{"compound": "trigonal Cs2La2SSe3", "space_group": "P3m1", "method": "PBEsol", "εs": 12.7}
{"compound": "tetragonal Ge4IrNi", "space_group": "P4/mmm", "method": "r2SCAN", "cell volume per atom [A^3/atom]": 16.2}
{"compound": "rhombohedral Ba4HIN2", "space_group": "R-3m", "system": "uniaxial [0001] strain of +0.75%", "method": "r2SCAN", "remark": "without LO-TO splitting", "highest-frequency Γ mode without LO–TO splitting [cm⁻¹]": 706}
{"compound": "zinc-blende magnesium telluride", "system": "uniaxial [001] strain of +2%", "method": "r2SCAN", "remark": "without LO-TO splitting", "highest-frequency Γ mode without LO–TO splitting [cm⁻¹]": 239, "expt.": "unstrained MgTe (phase not stated): zone-centre TO phonon 235 cm⁻¹ (300 K, Raman spectroscopy)"}
{"compound": "monoclinic GeSiSn2", "space_group": "C2", "method": "PET-MAD-S 1.6 (machine-learned potential)", "cell volume per atom [A^3/atom]": 27.7}
{"compound": "orthorhombic CuIn2LiSe2Te2", "space_group": "Fmm2", "method": "PET-OMat-S (machine-learned potential)", "E_f [eV per atom]": -0.55}
{"compound": "trigonal As4CaMg5", "space_group": "P-3m1", "system": "ε_biax = -1.5% in the (10-10) plane", "method": "r2SCAN-L", "calculated bandgap [eV]": 1.29}
{"compound": "orthorhombic titanium(III) phosphate (TiPO4)", "space_group": "Cmcm", "method": "r2SCAN", "crystallographic density Dx [g/cm^3]": 3.688, "average nearest-neighbour interatomic distance [Å]": 1.604, "a [Å]": 5.470, "lattice constant b [Å]": 8.035, "c-axis lattice parameter [Å]": 5.853, "average distance from the Ti site to its 6 nearest neighbors [Å]": 2.050, "expt.": "a = 5.298, b = 7.911, c = 6.347 Å (diffraction, on the paper's own axes)"}
{"compound": "hexagonal Ru3V", "space_group": "P63/mmc", "method": "r2SCAN", "cell volume per atom [A^3/atom]": 13.4}
{"compound": "MnFe2Al3", "space_group": "P4/mmm", "system": "at 8 GPa", "method": "r2SCAN", "magnetic moment [μB/atom]": 0.55}
{"compound": "rhombohedral AsInSeZn", "space_group": "R3m", "system": "ε_biax = +1% in the (0001) plane", "method": "PBEsol", "elastic strain energy [meV atom⁻¹]": 1.453, "mean in-plane stress σ∥ (positive = tensile) [GPa]": 1.130}
{"compound": "orthorhombic CN4Si2", "space_group": "Aea2", "method": "optB88-vdW", "calculated minimum direct energy gap [eV]": 4.386}
{"compound": "Sn2Ge2Te7Se", "space_group": "P1", "method": "PET-MAD-S 1.6 (machine-learned potential)", "bulk modulus B [GPa]": 20}
{"compound": "hexagonal CuGa2PdTi2", "space_group": "P-6m2", "method": "PET-OMAD-S (machine-learned potential)", "frequency of the lowest Γ-point optical mode (negative values denote imaginary frequencies) [cm⁻¹]": 85.54}
{"compound": "MgIn2S4", "space_group": "P-42m", "method": "r2SCAN", "electron effective mass [mₑ]": 0.23}
{"compound": "monoclinic Cu2EuSn2", "space_group": "C2/m", "system": "fixed CaCu2Sn2 cell", "method": "PBEsol", "remark": "without LO-TO splitting", "highest-frequency Γ mode without LO–TO splitting [cm⁻¹]": 219}
{"compound": "monoclinic LaNa2Se4Y", "space_group": "P2/m", "method": "r2SCAN", "calculated bandgap [eV]": 2.40}
{"compound": "Zn4SSe2Te", "space_group": "I-42m", "system": "-1% uniaxial strain along [001]", "method": "r2SCAN0+SOC", "calculated bandgap [eV]": 3.25}
{"compound": "rock-salt cadmium selenide", "method": "r2SCAN", "cell volume per atom [A^3/atom]": 23.0, "expt.": "CdSe (P63mc): volume 28.05 Å³/atom (diffraction)"}
{"compound": "L12 Fe3Pt", "system": "ε_biax = +1.5% in the (111) plane", "method": "PBEsol", "frequency of the lowest Γ-point optical mode (negative values denote imaginary frequencies) [cm⁻¹]": 134.5}
{"compound": "orthorhombic SSe3Sr4", "space_group": "Pmmm", "method": "LDA", "remark": "doubtful: it includes the strain energy of another functional's geometry", "E_f [eV per atom]": -2.15}
{"compound": "wolframite-type scandium niobate", "space_group": "P2/c", "method": "PBEsol", "E_f [eV per atom]": -3.20}
{"compound": "NaBa4CuC2O10", "space_group": "I-42m", "system": "at 12 GPa", "method": "r2SCAN", "calculated minimum direct energy gap [eV]": 2.280}
{"compound": "L12 Pd3Sn", "space_group": "Pm-3m", "method": "PBEsol+DMFT", "largest screened d-shell local moment in the paramagnetic phase [Bohr magnetons]": 0.018, "highest instantaneous on-site magnetic moment of the d electrons [Bohr magnetons]": 0.674, "QP mass enhancement": 1.026}